Calculated properties

With HSE06+D3, we obtain for CHBNF3 (Pnma, no. 62) a theoretical band-gap energy of 9.15 eV.
With hybrid DFT (HSE06), we obtain for Pb2ScOsO6 (Ima2, no. 46) a theoretical band-gap energy of 0.00 eV.
Calculations on ordered Ba0.5Ca0.5B2C2 (P4/nbm, no. 125) with DFT (r2SCAN) yield a theoretical band-gap energy of 0.37 eV.
With hybrid DFT (HSE06), we obtain for (NH4)2Rb3Al4TaF22 (P1, no. 1) a theoretical band-gap energy of 6.52 eV.
With r2SCAN+rVV10, we obtain for MgNi5As4 (I4_1md, no. 109) a theoretical band-gap energy of 0.00 eV.
With DFT (r2SCAN), we obtain for Fe2Ga2Ge3 (C222, no. 21) a theoretical band-gap energy of 0.00 eV.
Calculations on Ag3GaSiO5 (P-3m1, no. 164) with DFT (r2SCAN) yield a theoretical band-gap energy of 1.09 eV.
With r2SCAN+U+rVV10, we obtain for CdMn2WO6 (R3) a theoretical band-gap energy of 2.05 eV.
With hybrid DFT (HSE06), we obtain for gadolinium oxyorthosilicate (P2_1/c, no. 14) a theoretical band-gap energy of 6.50 eV. Experimentally, Gd2SiO5 (P21/c) has a band gap of 5.95 eV.
With DFT (r2SCAN), we obtain for Rb3ZnSbSe (R3m, no. 160) a theoretical band-gap energy of 1.17 eV.
With DFT (r2SCAN), we obtain for Cr7PdGa4 (P4/mmm, no. 123) a theoretical band-gap energy of 0.00 eV.
Calculations on GeSe2S (P3_221, no. 154) with hybrid DFT (HSE06) yield a theoretical band-gap energy of 2.56 eV.
With DFT (r2SCAN), we obtain for GaSi3N5 (Cm) a theoretical band-gap energy of 3.31 eV.
Calculations on Sc4SnO (C2/c, no. 15) with DFT (r2SCAN) yield a theoretical band-gap energy of 0.00 eV.
Calculations on LaTi4Pd2 (P4/nmm, no. 129) with DFT (r2SCAN) yield a theoretical band-gap energy of 0.00 eV.
With hybrid DFT (HSE06), we obtain for Na2CuNiF6 (P2_1/c, no. 14) a theoretical band-gap energy of 4.46 eV.
With DFT (r2SCAN), we obtain for LiBeTiF7 (R3, no. 146) a theoretical band-gap energy of 4.96 eV.
Calculations on MoGaSi (Fdd2, no. 43) with DFT (r2SCAN) yield a theoretical band-gap energy of 0.00 eV.
Calculations on La4BiO4I (Cmmm) with DFT (r2SCAN) yield a theoretical band-gap energy of 1.79 eV.
With hybrid DFT (HSE06), we obtain for Mg2AuF6 (P4_2/mnm, no. 136) a theoretical band-gap energy of 2.61 eV.
Calculations on BiAlO4 (I4_1md, no. 109) with hybrid DFT (HSE06) yield a theoretical band-gap energy of 1.32 eV.
Calculations on BaCdAs2 (Imm2, no. 44) with HSEsol yield a theoretical band-gap energy of 0.20 eV.
Calculations on Ru7B3 (P6_3mc, no. 186) with DFT (r2SCAN) yield a theoretical band-gap energy of 0.00 eV. Experiment gives it a band gap of 0 eV (a metal, no gap).
With hybrid DFT (HSE06), we obtain for NiO(OH) (Cm) a theoretical band-gap energy of 1.67 eV. Experimentally, NiO(OH) (phase not stated) has an optical gap of 1.75 eV (approximate, n-type, charged electrode material, optical absorption).